Simulation summary

Task: estimate the SCAN+rVV10 result for VS₂ (vanadium disulfide) (No. 160) ([11̄00] axis strained uniaxially by -3.6%).
Answer: magnetization M 0.32 Bohr magnetons per atom

Task: estimate the optB88-vdW result for D022 VPt₃ (No. 139) ([110] axis strained uniaxially by -0.75%).
Answer: magnetization M 0.16 Bohr magnetons per atom
In experiments on unstrained VPt3 (I4/mmm), the saturation moment per atom is 0.025 μB (4.2 K, high-field magnetization to 150 kOe).

Q: What does DFT-r2SCAN give for CoAlF₅ (No. 71)?
A: The magnetization M is 0.43 Bohr magnetons per atom.

Q: What does DFT (LDA) give for MnVCo6Ga4 (C2/m)?
A: The magnetization M is 0.51 Bohr magnetons per atom.

Q: What does WC give for Co₄Si (No. 87)?
A: The magnetization M is 0.91 Bohr magnetons per atom.

Task: estimate the N12 result for MgMn₅SSe₅ (No. 8) (fixed Ca₅MgSSe₅ cell).
Answer: magnetization M 2.04 Bohr magnetons per atom

Q: What does HISS give for MnHgS₂ (No. 156) (fixed CdHgS₂ cell)?
A: The magnetization M is 1.25 Bohr magnetons per atom.

Task: estimate the DFT-PBEsol result for D019 Mn₃Ge (+2.4% biaxial strain parallel to (112̄0), zero out-of-plane strain).
Answer: magnetization M 1.19 Bohr magnetons per atom
In experiments on unstrained Mn3Ge (D0_22, I4/mmm), the saturation moment per atom is 0.23 μB (298 K, composition Mn3.4Ge).

Q: What does DFT-HSE06 give for MnAgZnIn (No. 99) (-2.25% axial strain along [110] at fixed cross-section) (remark: doubtful: it relaxed to a cell whose proportions differ from the given one's by over 8%)?
A: The magnetization M is 0.98 Bohr magnetons per atom.

Q: What does AM05 give for ordered In₀.₅Al₀.₅TiSb₂ (No. 160)?
A: The magnetization M is 0.21 Bohr magnetons per atom.

Q: What does DFT-HSE06 give for CuAl2-type iron digermanide ([001] axis strained uniaxially by -2.4%)?
A: The magnetization M is 0.70 Bohr magnetons per atom.

Q: What does DFT-HSE06 give for NiF₃ (nickel trifluoride) (No. 167) (fixed PdF₃ cell) (remark: doubtful: it relaxed to a cell whose proportions differ from the given one's by over 8%)?
A: The magnetization M is 0.25 Bohr magnetons per atom.

Task: estimate the DFT-HSE06 result for HfFe4Pd (F-43m).
Answer: magnetization M 1.73 Bohr magnetons per atom

Q: What does DFT-r2SCAN give for FePt₂Ni (No. 123) (+1% biaxial strain parallel to (001), zero out-of-plane strain)?
A: The magnetization M is 1.30 Bohr magnetons per atom.

Task: estimate the SCAN result for Mn₂CoAl (No. 99).
Answer: magnetization M 1.93 Bohr magnetons per atom
Measurements on Mn2CoAl (F-43m) find a saturation moment per atom of 0.4875 μB (polycrystal, 5 K, SQUID).

Task: estimate the TM result for hexagonal iron germanide.
Answer: magnetization M 0.70 Bohr magnetons per atom
In the lab, FeGe (P213) shows a net moment of 0.5 μB/atom (on a bulk sample).

Q: What does AM05+SOC give for Li₃CoO₄ (No. 65) (fixed Li₃IrO₄ cell)?
A: The magnetization M is 0.25 Bohr magnetons per atom.

Q: What does MVS give for OsGaCl₆ (No. 166) (remark: not the ground state)?
A: The magnetization M is 0.00 Bohr magnetons per atom.

Task: estimate the DFT-PBEsol result for NiAgGaAl (F-43m) (on the lattice of NiCuGaAl).
Answer: magnetization M 0.00 Bohr magnetons per atom

Q: What does BLYP+U give for CaFeOS (No. 4)?
A: The magnetization M is 0.00 Bohr magnetons per atom.

Q: What does PBEsol+U+SOC give for VGaF₆ (No. 148)?
A: The magnetization M is 0.25 Bohr magnetons per atom.

Q: What does DFT-r2SCAN give for Co₂GeS₄ (No. 121)?
A: The magnetization M is 0.00 Bohr magnetons per atom.

Task: estimate the r2SCAN+rVV10 result for Mn₃Ga₂Al (No. 65).
Answer: magnetization M 1.38 Bohr magnetons per atom

Q: What does r2SCAN+rVV10 give for Sr₂AgAuCo₂Si₄ (No. 21)?
A: The magnetization M is 0.31 Bohr magnetons per atom.